C7H3F2P in P21/m / PET-MAD-S 1.6+D3(BJ) (machine-learned potential) / ΔE$_{f}$ -0.15 eV/atom
EuAuP in I$\bar{4}$m2 / DFT-r2SCAN / atomic volume 22.2 A^3/atom; vs experiment: EuAuP (P63/mmc): volume 22.17 Å³/atom (diffraction)
C12H18Cd2Cl4N6Te2 in P-1 / rVV10 / calculated energy band gap 1.73 eV
La$_{2}$CuP$_{2}$O in C2/m / MACE-MPA-0 (machine-learned potential) / lowest zone-center optical phonon frequency (negative if imaginary) 81.80 cm-1
Ca$_{3}$Ga in P4/mmm / DFT-HSE06 / calculated energy band gap 0.00 eV
Zn$_{3}$P$_{2}$O$_{8}$ in P$\bar{1}$, -1.5% uniaxial strain along [010] / DFT-HSE06 / calculated E$_{g}$^dir 5.550 eV / hole eff. mass (directional harmonic avg.) 1.766 m_0 / E$_{strained}$ − E$_{unstrained}$ 0.618 meV atom⁻¹ / axial stress under uniaxial loading (tensile positive) -1.131 GPa
Zr$_{2}$PdCu in P4/mmm, +1% uniaxial strain along [110] / DFT-r2SCAN / ⟨ε$_{⊥}$⟩ -0.409 %
Mg$_{2}$Cd$_{2}$ZnS$_{5}$ in Cm / MACE-MPA-0 (machine-learned potential) / lowest zone-center optical phonon frequency (negative if imaginary) 46.14 cm-1
Au2GeS3 in Imm2 / MS-PBEl (remark: doubtful: it relaxed to a cell whose proportions differ from the given one's by over 8%) / ΔE$_{f}$ 0.06 eV/atom
cubic Bi$_{2}$Sn$_{2}$O$_{7}$, +1% uniaxial strain along [110] / PET-MAD-S 1.6+D3(BJ) (machine-learned potential) / atomic volume 13.6 A^3/atom
BaCuPO$_{4}$ in I$\bar{4}$ / DFT-HSE06 (remark: doubtful: it relaxed to a cell whose proportions differ from the given one's by over 8%) / calculated energy band gap 3.22 eV
KAt in P63/mmc / DSH / calculated E$_{g}$^dir 5.723 eV
ordered PuAs$_{0.75}$P$_{0.25}$ in Pm$\bar{3}$m, +1.5% biaxial strain in the (001) plane / HISS (remark: doubtful: the cells may be in different spin or electronic states, so their differences needn't come from the stated change) / magnetic moment 2.49 μB/atom
HgIn$_{2}$PbI$_{3}$Cl in P1, P1 order with 40% unlike pairs / WC (remark: doubtful) / CBM effective mass 0.38 m_0
MnFe$_{2}$Ni$_{2}$Ir$_{7}$ in Cmm2 / PET-OMat-S (machine-learned potential) / G$_{H}$ 122.7 GPa / aggregate Young's modulus Y (VRH) 303.5 GPa / polycrystalline Poisson's ratio ν (Hill average) 0.237 / isotropic aggregate V$_{P}$ 4.586 km/s / isotropic aggregate V$_{S}$ 2.693 km/s / Debye temperature Θ$_{D}$ from the average sound velocity 374.8 K
ordered Cd$_{0.4}$Hg$_{0.6}$Se in I$\bar{4}$m2 / PET-OMat-S+D3(BJ) (machine-learned potential) / atomic volume 29.2 A^3/atom